We ran r²SCAN on LiV2Cl6 (Pnnm, orthorhombic) and found that its net moment is 0.56 μB/atom.
When MnTiI4 (C2/m, monoclinic) is calculated with r2SCAN+U+rVV10, the volume is 34.2 Å³/atom.
When Na3AsF6 (C2/m, monoclinic) is calculated with r2SCAN, of the electrons alone, the refractive index is 1.411 and the birefringence is 0.040.
We ran r²SCAN on DyPt4Pb (F-43m, cubic) and found that its density is 17.08 g/cm³, its energy above competing phases is 77 meV/atom and its states at Fermi level is 0.64 per eV per atom.
When ZnGaBS4 (I-4, tetragonal) is calculated with HSEsol, the net moment is 0.00 μB/atom.
We ran HSE06 on Y3SbSe6 (Pm, monoclinic) and found that its calculated band gap is 1.89 eV.
When CsK2Bi (Fm-3m, cubic) is calculated with HSE06, the calculated band gap is 1.07 eV.
We ran r²SCAN on GdRhSi3 (I4mm, tetragonal) and found that its net moment is 0.00 μB/atom.
We ran r2SCAN+rVV10 on AgCoS2 (R-3m) and found that its net moment is 0.00 μB/atom.
We ran r2SCAN+U on SrAg2MnV2O8 (C2/c) and found that its energy of formation is -2.12 eV/atom.
We ran r2SCAN+U on Cs6Co4O11 (C2/m) and found that its density is 4.23 g/cm³ and its energy above competing phases is 64 meV/atom.
When pyrargyrite (Ag3SbS3) (R3c) is calculated with PBE, the density is 5.41 g/cm³, the energy above competing phases is 2 meV/atom and the cohesive energy is 2.92 eV/atom. Measurements on it find a density of 5.8 g/cm³ (pyrargyrite).
When KHgInO3 (P-1, triclinic) is calculated with r²SCAN, the energy of formation is -1.34 eV/atom.
When K2Fe(CO3)2 (C2/m, monoclinic) is calculated with r2SCAN+U, the volume is 12.2 Å³/atom.
When LuFe4Ga8 (I4/mmm, tetragonal) is calculated with r²SCAN, the energy of formation is -0.22 eV/atom.
When K8Ni2W3O16 (C2) is calculated with r2SCAN+U (remark: the magnetic order is undecided), the largest atomic moment is 0.80 μB, the magnetisation is 0.04 T and the lead of parallel spins over the best other order is 0.0 meV per magnetic atom.
When orthorhombic BiFeO3 is calculated with r2SCAN+U, the volume is 12.0 Å³/atom. In the lab, BiFeO3 (R3c) shows a volume of 12.48 Å³/atom (diffraction).
When BiInSe3 (R3m, rhombohedral) is calculated with vdW-DF3-opt2, the density is 6.89 g/cm³ and the energy above competing phases is -2 meV/atom.
When Rb3YCl6 (P21/c, monoclinic) is calculated with r2SCAN+rVV10, the volume is 33.0 Å³/atom.
We ran r²SCAN on Na3LiO2 (P42/mnm, tetragonal) and found that its net moment is 0.00 μB/atom.
We ran r²SCAN on Eu4PdPt3 (Pmm2) and found that its largest atomic moment is 6.74 μB, its magnetisation is 1.65 T, its size of the spin polarisation at Fermi level is 88 % and its lead of parallel spins over the best other order is 6 meV per magnetic atom.
When alpha-Cs3Sb2Cl9 (P-3m1, trigonal) is calculated with r²SCAN, the net moment is 0.00 μB/atom.
When Mg2NiH4 (I-42m, tetragonal) is calculated with r2SCAN+rVV10, the density is 2.71 g/cm³, the energy above competing phases is 42 meV/atom and the cohesive energy is 2.81 eV/atom. Experimentally, Mg2NiH4 (C2/c) has a density of 2.72 g/cm³.
When Fe2OCl4 (C2/m, monoclinic) is calculated with HSE06, the volume is 26.8 Å³/atom.